Q: What does r²SCAN give for Hf2SnO (space group Fdd2) (at 6 GPa)?
A: The atomic volume is 17.5 Å3/atom.

Experimentally, unstrained Cu3SbS4 (I-42m) has a volume of 19.49 Å³/atom (diffraction).
Task: estimate the PET-MAD-S 1.6 (machine-learned potential) result for famatinite Cu3SbS4 (space group I-42m) (+0.8% uniaxial strain along [110]).
Answer: atomic volume 19.4 Å3/atom

As measured, HgTe (F-43m) has a volume of 33.50 Å³/atom (diffraction).
Q: What does PBEsol+D3(BJ) give for HgTe (space group P6_422)?
A: The atomic volume is 29.4 Å3/atom.

Task: estimate the HSE06 result for MoW2Si2 (space group P4/mbm).
Answer: atomic volume 14.2 Å3/atom

Q: What does r2SCAN+D3(BJ) give for BNH5F (space group Cmc2_1) (remark: doubtful: two programs disagree under rev-vdW-DF2)?
A: The atomic volume is 7.8 Å3/atom.

Task: estimate the PET-MAD-S 1.6 (machine-learned potential) result for Cs4AsI (space group Imma).
Answer: atomic volume 58.5 Å3/atom

Task: estimate the PBEsol result for NiMn2PdPt2Co2 (space group C2/m).
Answer: atomic volume 12.7 Å3/atom

Experimentally, VRh (P4/mmm) at ambient pressure has a volume of 13.58 Å³/atom (diffraction).
Q: What does PET-OMAD-S (machine-learned potential) give for VRh (space group P4/mmm) (at 12 GPa)?
A: The atomic volume is 12.6 Å3/atom.

Q: What does BEEF-vdW give for AlAg2AuSc4 (space group R-3m)?
A: The atomic volume is 20.2 Å3/atom.

In the lab, unstrained C22F14 (P21/c) shows a volume of 11.07 Å³/atom (173 K, diffraction).
Q: What does PET-MAD-S 1.6+D3(BJ) (machine-learned potential) give for C22F14 (space group P21/c) (-1% biaxial strain in the (010) plane)?
A: The atomic volume is 10.9 Å3/atom.

Q: What does PET-OMat-S (machine-learned potential) give for Zn3Fe2Mn (space group Cmmm)?
A: The atomic volume is 12.9 Å3/atom.

Task: estimate the r²SCAN result for AlIn3N2P2 (space group Cm).
Answer: atomic volume 18.7 Å3/atom

Task: estimate the PBEsol result for Ga5N3As2 (space group Cm).
Answer: atomic volume 15.1 Å3/atom

Q: What does PET-OMat-S (machine-learned potential) give for Al6Ag5 (space group Immm) (remark: doubtful: it relaxed to a cell whose proportions differ from the given one's by over 8%)?
A: The atomic volume is 17.6 Å3/atom.

Experimentally, CdTe (F-43m) has a volume of 34.01 Å³/atom (diffraction).
Q: What does SCAN+rVV10 give for cinnabar CdTe (space group P3121)?
A: The atomic volume is 30.6 Å3/atom.

Task: estimate the BEEF-vdW result for Zn4HgS2Te3 (space group R3m) (+1% (0001) biaxial strain).
Answer: atomic volume 28.0 Å3/atom